DFT results

Li2GeSe2 in P21/m | HSE06 | theoretical bandgap energy: 1.1 eV
AlGeH₄NO₄ in Cc | HSE06 | theoretical bandgap energy: 5.8 eV
GeHgS₄Zn in I-4 | TASK | theoretical bandgap energy: 2.9 eV
thallium metaphosphate in Pnma | HSE06 | theoretical bandgap energy: 5.2 eV
Bi₈O₂₈Ti₅Zr₃ in P1 | r²SCANh | theoretical bandgap energy: 3.8 eV
HgO₈SmW₂ in P-1 | r²SCAN+rVV10 (remark: 4f levels left out) | theoretical bandgap energy: 3.1 eV
Zn15In2P12 in F222 | r2SCAN | theoretical bandgap energy: 0.5 eV
WS2 in P-62c | HSE06+D3 | theoretical bandgap energy: 1.6 eV; vs expt.: WS2 (phase not stated): band gap 1.4 eV (n-type, approximate value)
CdSnN2 in Pna21 | r²SCAN+rVV10 | theoretical bandgap energy: 0.1 eV
La₂MoO₆ in I-42m | r²SCANh | theoretical bandgap energy: 4.9 eV; vs expt.: band gap 3.65 eV (powder, absorption edge from reflection spectrum)
CaO₄Sr in C2 | HSE06 | theoretical bandgap energy: 5.3 eV
CsZnVO₄·H₂O in P1 | DD-RSH-CAM with spin-orbit coupling | theoretical bandgap energy: 7.6 eV
copper germanium telluride in Pm | r²SCAN+rVV10 | theoretical bandgap energy: 0.0 eV
beryllium chloride in P4₂/nmc | HSE06 | theoretical bandgap energy: 7.0 eV
AlFe₅Si₄ in P4/mmm | r2SCAN | theoretical bandgap energy: 0.0 eV
Ba₃O₄Pd in I4/mmm | r²SCAN+rVV10 | theoretical bandgap energy: 2.5 eV